## Zr$_{3}$Rh$_{2}$PdAl$_{2}$In (Amm2)
SevenNet-l3i5 (machine-learned potential) results
remark: doubtful: it relaxed to a cell whose proportions differ from the given one's by over 8%
K$_{0}$: 115 GPa

## Ru$_{2}$B$_{3}$ (P6$_{3}$/mmc), Zr substitutional on Ru (Zr$_{Ru}$), 1 of 16 replaced
LDA results
remark: doubtful: it includes the strain energy of another functional's geometry
substitutional energy: 1.08 eV

## AgMnO4 (P21/c), (010) surface, 8.3 Å film
r²SCAN+rVV10 results
ionisation energy: 6.66 eV

## ordered Sc$_{0.625}$In$_{0.25}$Al$_{0.125}$N (P2/m), neutral H in an interstitial position (H$_{i}$), 32-atom supercell, referenced to the pure elements
BLYP results
remark: doubtful: it includes the strain energy of another functional's geometry
energy of formation: 1.78 eV

## Hf$_{3}$TaNb$_{2}$C$_{6}$ (C2/m), (010) surface plane, 4.8 Å slab
PBEsol results
surface energy γ: 3.75 J m⁻²

## ordered KAlSe$_{0.5}$S$_{0.5}$Te (C2)
PBEsol results
mean clamped-ion dielectric constant: 5.039
mean long-wavelength refractive index: 2.245

## A15 Nb$_{3}$Sb
PBEsol results
D(E) averaged from about 0.4 eV below to about 0.4 eV above E$_{F}$: 0.731 states/eV per atom

## HfZr$_{2}$Cu (P4/mmm), (110) surface plane, 4.4 Å slab
optB88-vdW results
D(E) averaged from about 0.2 eV below to about 0.2 eV above E$_{F}$: 1.102 states/eV per atom

## Ag$_{11}$CuSn$_{3}$Sb (Pmm2), neutral Sb-on-Sn antisite defect (Sb$_{Sn}$) (next to 11 Ag and 1 Cu), 32-atom supercell, referenced to the pure elements
SevenNet-l3i5 (machine-learned potential) results
energy of formation: 0.17 eV

## TiTa$_{5}$ (P2$_{1}$/m), (001) surface plane, 16.0 Å slab
HISS results
calculated energy band gap: 0.00 eV

## Nb$_{5}$Te$_{4}$ (I4/m), Bi substitutional on Nb (Bi$_{Nb}$) (12-fold site), 1 of 15 replaced
LAK results
remark: doubtful: it includes the strain energy of another functional's geometry
substitutional energy: 2.35 eV

## TiSn$_{3}$S$_{8}$ (P3m1), P substitutional on S (P$_{S}$) (site 6 of 8), 1 of 24 replaced
r²SCAN+D3(BJ) results
remark: doubtful: the moment doesn't fit the electron count, so bands are partly filled on this k-mesh
total spin magnetic moment of the cell: 0.772 Bohr magnetons
largest atomic spin magnetic moment: 0.252 Bohr magnetons

## TiPt$_{2}$Al$_{4}$ (R-3m)
HSE06 results
magnetic moment per atom: 0.16 μB per atom

## V$_{6}$CrGa (Pm-3), In substitutional on Ga (In$_{Ga}$), 1 of 4 replaced
PET-OMat-S (machine-learned potential) results
substitutional energy: 1.58 eV

## Ti$_{6}$CrMnIr$_{4}$ (Amm2)
HSEsol results
D(E) averaged from about 0.4 eV below to about 0.4 eV above E$_{F}$: 0.264 states/eV per atom

## KNaNbOF5 (P4/nmm)
r2SCAN results
volume per atom: 16.4 Å³ per atom
experimental value: KNaNbOF5 (Pna21): volume 15.75 Å³/atom (153 K, diffraction)